First-principles data

At the DFT (r2SCAN) level, an AsBe2GeLa2(10-12) slab (space group P63mc) shows a surface energy σ of 1.2 J/m^2.

At the DFT (r2SCAN) level, Co4GeSi (space group P3m1) shows a volume per atom of 11 A^3/atom.

At the DFT (r2SCAN) level, Pd3InSi4 (space group Imm2) shows a total magnetic moment per atom of 0.0 Bohr magnetons per atom.

At the the RPA on the bulk modulus (on r2SCAN's orbitals) level, Re3ZnZr2 (space group R-3m) shows a B_RPA of 214 GPa.

At the DFT (r2SCAN) level, FeRuY (space group Imma) shows a volume per atom of 17 A^3/atom.

According to DFT (r2SCAN), LaNb3Ga2B4 (space group P2/c) has an energy above the convex hull of competing phases of 44 meV per atom and a DOS(E_F) of 0.38 per eV per atom.

At the hybrid DFT (HSE06) level, Zn4SbSe2Br (space group I-42m) shows a computed direct gap E_g^dir of 1.97 eV and a bandgap calculated with spin–orbit coupling (SOC) of 1.73 eV.

At the DFT (r2SCAN) level, AlGe2Ni (space group Pnma) shows a total magnetic moment per atom of 0.0 Bohr magnetons per atom.

According to DFT (r2SCAN), Al2As2GaLiSe2 (space group P-4m2) has a mass density of 3.97 g cm⁻³, an energy above the convex hull of competing phases of 16 meV per atom and a cohesive energy of 3.69 eV/atom.

According to r2SCAN+U, CrIn2O3 (space group P21/c) has a mass density of 5.91 g cm⁻³, an energy above the convex hull of competing phases of 66 meV per atom and a DOS(E_F) of 0.04 per eV per atom.

At the r2SCAN+rVV10 level, copper(II) selenide (space group P-3m1) (no spin) shows a volume per atom of 19 A^3/atom. When CuSe (P63/mmc) is measured, the volume is 19.31 Å³/atom (diffraction).

At the hybrid DFT (HSE06) level, Cs5ISe2 (space group I4/mcm) shows a computed bandgap energy of 2.3 eV.

At the PBEsol+DMFT at 600 K with a fixed double counting level, TbCoIn2 (space group Pmma) (double counting: fixed, bands: pbesol, kelvin: 600) (remark: 4f levels left out) shows a share of the density of states projected onto magnetic ions at the poorer gap edge in dynamical mean-field theory (0 if there is no gap or a wide band sets it) of 0.00 %.

At the DFT (r2SCAN) level, MnN2Ti (space group P3m1) shows a B_0 of 195 GPa.

According to DFT (r2SCAN), FeNTi2 (space group P4/nmm) (remark: the magnetic order is undecided) has a largest atomic magnetic moment of 2.52 Bohr magnetons, a magnetisation μ_0M of 0.05 T, a Fermi-level spin polarization magnitude of 1 % and a min(E_non-FM) − E_FM of -3 meV per magnetic atom.

At the DFT (r2SCAN) level, FeGaMg (space group P4122) shows a mass density of 5.39 g cm⁻³, an energy above the convex hull of competing phases of 29 meV per atom, a cohesive energy of 3.19 eV/atom and a DOS(E_F) of 0.49 per eV per atom.

At the r2SCAN+U level, BaCrMnO6 (space group P-3m1) shows an enthalpy of formation of -2.2 eV/atom.

At the DFT (r2SCAN) level, Ba3RhSe5 (space group P-1) shows a mass density of 5.36 g cm⁻³, an energy above the convex hull of competing phases of 57 meV per atom, a cohesive energy of 4.39 eV/atom and a DOS(E_F) of 0.13 per eV per atom.

According to r2SCAN+rVV10, RuSTe (space group P21) has an enthalpy of formation of -0.5 eV/atom.

At the hybrid DFT (HSE06) level, Ag2CdSe2SiTe2 (space group C2) shows a computed direct gap E_g^dir of 1.33 eV and a bandgap calculated with spin–orbit coupling (SOC) of 1.17 eV.

According to r2SCAN+rVV10, ITe2Tl5 (space group I4/mcm) has an enthalpy of formation of -0.5 eV/atom. Measurements on it find a formation enthalpy of -301.1 kJ/mol, or -0.3901 eV/atom (298 K, EMF).

According to DFT (r2SCAN), GaTi2V (space group Cmcm) has a shear modulus of 69 GPa and a modulus of elasticity in tension of 173 GPa.

At the hybrid DFT (HSE06) level, Sc2CHF (space group P3m1) shows a computed bandgap energy of 2.0 eV.

At the r2SCAN+U level, B2FeO6V (space group P312) shows a mass density of 4.07 g cm⁻³ and an energy above the convex hull of competing phases of 72 meV per atom.

At the DFT (r2SCAN) level, a Na7O6Ta(0001) slab (space group R3) shows a surface energy σ of 0.5 J/m^2.

At the r2SCAN+U level, HfO4V (space group C2/m) shows an enthalpy of formation of -3.1 eV/atom.

At the DFT (r2SCAN) level, SnGe2Si (space group Pna21) shows an enthalpy of formation of 0.0 eV/atom.

According to r2SCAN+rVV10, B2Se3 (space group Cmc21) (no spin) has an enthalpy of formation of -0.1 eV/atom.

At the DFT (r2SCAN) level, a BaNaO6ReTa(10-12) slab (space group P63mc) (remark: may be polar) shows a surface energy σ of 1.3 J/m^2.

At the r2SCAN+rVV10 level, BeSe2Zn (space group P-4m2) shows a volume per atom of 20 A^3/atom.

At the DFT (r2SCAN) level, FeInO3 (space group Pnma) shows a largest altermagnetic band splitting of 0.17 eV, an average AM spin splitting of 0.024 eV and an altermagnetic (AM) stabilisation energy ΔE = min(E_non-AM) − min(E_AM) of 25.5 meV per magnetic atom.

At the DFT (r2SCAN) level, AsBiMn2 (space group Pnma) shows a total magnetic moment per atom of 1.9 Bohr magnetons per atom.